DFT results

With PBEsol, we obtain for PdNi in No. 63 (collinear AFM, moments changing sign from one (100) plane to the next) a net magnetic moment μ of 0.00 μB per atom.

With PET-OMat-S (machine-learned potential), we obtain for Lu₂GeTe in No. 122 a frequency of the lowest Γ-point optical mode (negative values denote imaginary frequencies) of 20.36 cm-1.

With SevenNet-l3i5 (machine-learned potential), we obtain for Mn₅Au in No. 189 a modulus of rigidity (Hill average) of 27.67 GPa, a Hill-averaged Young's modulus of 63.26 GPa, a single-crystal elastic constant C11 of 62.02 GPa, a single-crystal elastic constant C12 of 20.06 GPa, a single-crystal elastic constant C13 of 1.30 GPa and a single-crystal elastic constant C33 of 97.66 GPa.

Calculations on MgCu₂I₄ in No. 121 with GFN1-xTB (tight binding) yield a hole conductivity effective mass (directional harmonic mean) of 1.088 m₀, a modulus of rigidity (Hill average) of 10.74 GPa, a Hill-averaged Young's modulus of 27.30 GPa, a single-crystal elastic constant C11 of 28.38 GPa and a single-crystal elastic constant C12 of 16.73 GPa.

Calculations on Ga₅AlAs₄Sb₂ in No. 156 with r2SCAN yield a lattice constant a of 4.107 Å, a c-axis lattice parameter of 20.36 Å, a calculated density of 5.130 g cm⁻³, a mean NN distance of 2.490 Å, a shortest bond length from Al to its first coordination sphere of 2.492 Å and a first-shell Al bond distance (max.) of 2.677 Å.

Calculations on Cu₂HgGeSe₃Te in No. 8 (+1.2% [010] uniaxial strain) with vdW-DF-cx yield a D(E) averaged from about 0.2 eV below to about 0.2 eV above E_F of 0.058 states/eV per atom.

With HSE06, we obtain for Fe₃CoPdNi in No. 156 a net magnetic moment μ of 1.97 μB per atom.

With WC, we obtain for RuNi₂Cu₅ in No. 12 a D(E) averaged from about 0.2 eV below to about 0.2 eV above E_F of 0.951 states/eV per atom, a spin polarization ratio near the Fermi energy of -23.89 % and a highest spin magnetic moment among all atomic sites of 0.784 μB.

Calculations on Zn3Sb2 in C2/m (+2.4% biaxial strain in the (010) plane) with LDA yield a strain energy E_s of 9.246 meV/atom and a ⟨σ_∥⟩ (tension positive) of 2.629 GPa.

Calculations on PbGe₃C₂ in No. 156 (-1.5% isotropic strain within the (11-20) plane) with PBEsol yield a theoretical VBM–CBM gap of 0.00 eV.

Calculations on ScAgO2 in P3m1 with HSE06 yield a calculated density of 5.832 g cm⁻³, a mean NN distance of 2.120 Å, a lattice constant a of 3.190 Å, a c-axis lattice parameter of 5.970 Å and a mean first-shell distance ⟨R⟩ for the O site of 2.244 Å.

With PBEsol, we obtain for Pt₃Ir₂Co₅ in No. 156 (+2.25% isotropic strain within the (0001) plane) a D(E) averaged from about 0.2 eV below to about 0.2 eV above E_F of 1.250 states/eV per atom, a spin polarization ratio near the Fermi energy of -21.65 %, a highest spin magnetic moment among all atomic sites of 1.921 μB and a ⟨σ_∥⟩ (tension positive) of 10.63 GPa.

Calculations on PbHgSe₂ in No. 122 with PET-MAD-S 1.6 (machine-learned potential) yield a formation energy from the elements of -0.33 eV per atom.

With PBEsol, we obtain for RbTlCu4Cl4I2 in Pm a volume per atom of 25.2 Å^3/atom.

Calculations on Sn₇Ga₂O₆ in No. 12 with r2SCAN yield a formation energy from the elements of -0.82 eV per atom.

With evGW0@PBEsol, we obtain for Mg₂GeTe₄ in No. 121 a theoretical minimum direct band gap of 2.618 eV.

Calculations on LiMnAu₂ in No. 225 with r2SCAN yield a volume per atom of 15.8 Å^3/atom.

Calculations on Sr₄Ir₄Ga₂SiGe in No. 107 with r2SCAN yield a D(E) averaged from about 0.4 eV below to about 0.4 eV above E_F of 0.451 states/eV per atom.

Calculations on CuAu-type InGaP₂ (+1.2% isotropic strain within the (001) plane) with GFN1-xTB (tight binding) yield a volume per atom of 24.3 Å^3/atom.

With HSE06+D3, we obtain for Ga₃AlSe₃S in No. 156 (+1.5% isotropic strain within the (0001) plane) a volume per atom of 24.8 Å^3/atom.

With PBEsol, we obtain for Nb₃Cr₅C₄ in No. 99 (non-spin-polarized) a lattice constant a of 3.054 Å, a c-axis lattice parameter of 14.06 Å, a calculated density of 7.430 g cm⁻³ and a mean NN distance of 1.986 Å.

With HSE06+D3(BJ), we obtain for C₉H₈INO₂S in No. 2 (P = 1.5 GPa) a volume per atom of 10.9 Å^3/atom. In experiments on C9H8INO2S (P-1) at ambient pressure, the volume is 12.69 Å³/atom (298 K, diffraction).

Calculations on Ni2CuSb in P4/mmm with TPSS (remark: doubtful: it includes the strain energy of another functional's geometry) yield a formation energy from the elements of -0.09 eV per atom.

Calculations on Hg₂Mg₅S₄Se₃ in No. 160 (+1.5% isotropic strain within the (11-20) plane) with PBEsol yield a volume per atom of 25.2 Å^3/atom.